Computed values

compound; symmetry; case; experiment; method; remark; result
VFeCoGa; F-43m; -; -; DFT-r2SCAN; doubtful; E_form -0.19 eV/atom
hexagonal GeInSb; P6₃mc; -; -; DFT-PBEsol; -; "density of states within about 0.2 eV of the Fermi energy 0.438 states/eV per atom; Hill-averaged shear modulus GH 18.83 GPa; Hill Young's modulus EH 49.35 GPa; single-crystal elastic constant C11 63.69 GPa; single-crystal elastic constant C12 33.92 GPa; single-crystal elastic constant C13 32.56 GPa"
tetragonal BaSe₃; P4̄2₁m; -; volume 28.15 Å³/atom (diffraction); PET-MAD-S 1.6 (machine-learned potential); -; mean atomic volume 28.8 Å³/atom
Mg2PN3; Cmc21; -2% biaxial strain in the (100) plane; unstrained Mg2PN3 (Cmc21): volume 10.87 Å³/atom (diffraction); DFT-PBEsol; -; mean atomic volume 10.5 Å³/atom
orthorhombic BiO₈SbY₂; Cmmm; -; -; mBJ; -; reciprocal of the direction-averaged inverse hole effective mass 2.850 m_0
hexagonal Ga₂STe; P6₃mc; +2.4% biaxial strain in the (0001) plane; -; DFT (LDA); -; "strain energy per atom 8.774 meV/atom; mean in-plane stress (negative in compression) 2.315 GPa"
Ni3Zn3Ge; R-3m; -; -; rev-vdW-DF2; doubtful; density of states within about 0.2 eV of the Fermi energy 0.510 states/eV per atom
orthorhombic S₂Si; Ibam; +3% uniaxial strain along [100]; -; DD-RSH-CAM; -; calculated direct band gap 5.631 eV
rhombohedral BaO₃Ti; -; at 15 GPa; BaO3Ti (R3m) at ambient pressure: volume 12.83 Å³/atom (diffraction); AM05; -; mean atomic volume 11.8 Å³/atom
tetragonal Au₂CoNiSn₈; I4/mmm; -; -; DFT-r2SCAN; -; "mass per unit volume 8.991 g/cm^3; mean nearest-neighbour (NN) spacing 2.744 Å; a-axis lattice constant 6.379 Å; c-axis lattice parameter 13.27 Å; average distance from Co to its 8 nearest neighbors 2.715 Å; average distance from Ni to its 8 nearest neighbors 2.735 Å"
LiAlGe; F-43m; -; -; AM05; -; bulk modulus B0 60 GPa
MgSb2F8; C2/m; -; -; HSE06+D3(BJ); -; calculated band-gap energy 6.23 eV